tetragonal Al6P5As in P-4m2, No. 115 (P = 1 GPa) was studied in GFN1-xTB (tight binding), where its cell volume per atom equals 21.2 Å3/atom.

rhombohedral Hf7CN6 in R-3m, No. 166 (biaxial ε∥ = +1%, (0001) plane) was studied in PBEsol, where its cell volume per atom equals 11.6 Å3/atom.

tetragonal La2RuAlO6 in I4/m, No. 87 (biaxial ε∥ = +0.5%, (001) plane) was studied in PBEsol, where its cell volume per atom equals 11.5 Å3/atom.

Within PBE, monoclinic SnSiGe2 in Pm, No. 6 (biaxial ε∥ = +0.75%, (100) plane) is found to have a cell volume per atom of 26.0 Å3/atom.

Within MACE-MPA-0 (machine-learned potential), Ga3PSb2 in C2221 is found to have a cell volume per atom of 26.3 Å3/atom.

Within PET-OMat-S (machine-learned potential), frohbergite (FeTe2) is found to have a cell volume per atom of 21.3 Å3/atom. In the lab, it shows a volume of 21.44 Å³/atom (diffraction).

ScInAl2O6 in R3 was studied in RPBE, where its cell volume per atom equals 10.5 Å3/atom.

hexagonal BN was studied in LDA, where its cell volume per atom equals 8.6 Å3/atom. As measured, it has a volume of 9.04 Å³/atom (diffraction).

Within PET-MAD-S 1.6+D3(BJ) (machine-learned potential), zinc-blende CdTe in F-43m is found to have a cell volume per atom of 34.5 Å3/atom. Measurements on it find a volume of 34.01 Å³/atom (diffraction).

D023 HfAl3 in I4/mmm, No. 139 (biaxial ε∥ = +0.75%, (100) plane) was studied in PET-MAD-S 1.6 (machine-learned potential), where its cell volume per atom equals 17.0 Å3/atom.

Within PBEsol, orthorhombic Se in Pbam, No. 55 is found to have a cell volume per atom of 22.2 Å3/atom. When Se (P21/c) is measured, the volume is 30.28 Å³/atom (diffraction).

cubic Rb2InFeF6 in Fm-3m, No. 225 was studied in PBE+U, where its cell volume per atom equals 19.1 Å3/atom.

monoclinic ZrGeSi4N8 in Pm, No. 6 was studied in GFN1-xTB (tight binding), where its cell volume per atom equals 12.0 Å3/atom.

Within PBEsol, Fe2Co3Ni3 in P-4m2 is found to have a cell volume per atom of 10.6 Å3/atom.

monoclinic Ag3In3Bi2 in Pm, No. 6 (biaxial ε∥ = +2%, (001) plane) was studied in r2SCAN, where its cell volume per atom equals 24.7 Å3/atom.

Within PET-MAD-S 1.6 (machine-learned potential), triclinic PtSn3P2 in P1, No. 1 (biaxial ε∥ = -0.8%, (001) plane) is found to have a cell volume per atom of 22.8 Å3/atom.

orthorhombic Pb3HfTi2O9 in Cmmm, No. 65 (P = 8 GPa) was studied in LDA, where its cell volume per atom equals 11.9 Å3/atom.

BaPbZnO3 in Imm2 (at 2.5 GPa) was studied in PET-MAD-S 1.6 (machine-learned potential), where its cell volume per atom equals 16.1 Å3/atom.

Within PBEsol, cubic BaTiO3 (-1.2% axial strain in the [111] direction) is found to have a cell volume per atom of 12.4 Å3/atom. As measured, unstrained BaTiO3 (Pm-3m) has a volume of 12.86 Å³/atom (diffraction).

Within PET-OMat-S (machine-learned potential), Hf2Nb3 in Fmmm is found to have a cell volume per atom of 19.8 Å3/atom.

orthorhombic CoCu in Pmm2, No. 25 was studied in PBEsol, where its cell volume per atom equals 10.9 Å3/atom.

Within SevenNet-l3i5 (machine-learned potential), tetragonal NaAlGe in P4/nmm, No. 129 is found to have a cell volume per atom of 21.6 Å3/atom. Experimentally, it has a volume of 21.46 Å³/atom (diffraction).

Within vdW-DF-cx, W2MoO9 in Cmmm (+2% biaxial strain in the (010) plane) is found to have a cell volume per atom of 15.7 Å3/atom.

hexagonal close-packed Tm (biaxial ε∥ = -3%, (0001) plane) was studied in CHGNet 0.3.0 (machine-learned potential), where its cell volume per atom equals 29.3 Å3/atom. Experiment gives unstrained Tm (P63/mmc) a volume of 30.10 Å³/atom (diffraction).

Within PET-OMat-S (machine-learned potential), orthorhombic PtPd2 in Immm, No. 71 is found to have a cell volume per atom of 15.3 Å3/atom.

trigonal VPtSSe3 in P3m1, No. 156 (biaxial ε∥ = -1.5%, (0001) plane) was studied in PBE+D3(BJ), where its cell volume per atom equals 19.1 Å3/atom.

Within PBEsol, rhombohedral NiS (biaxial ε∥ = +1%, (0001) plane) is found to have a cell volume per atom of 13.4 Å3/atom. In the lab, unstrained NiS (R3m) shows a volume of 13.96 Å³/atom (diffraction).

monoclinic BaPCl in Cc, No. 9 (biaxial ε∥ = -3%, (001) plane) was studied in PBEsol, where its cell volume per atom equals 28.5 Å3/atom.

SnPbSi6 in R3m was studied in GFN1-xTB (tight binding), where its cell volume per atom equals 24.6 Å3/atom.

CuAu-I ordered InGaAs2 in P-4m2 was studied in PET-MAD-S 1.6 (machine-learned potential), where its cell volume per atom equals 25.6 Å3/atom.

Sr2ScTaO6 in C2/c was studied in r²SCAN+D3(BJ), where its cell volume per atom equals 13.0 Å3/atom.

SiSn in Fm-3m was studied in PBE, where its cell volume per atom equals 22.6 Å3/atom.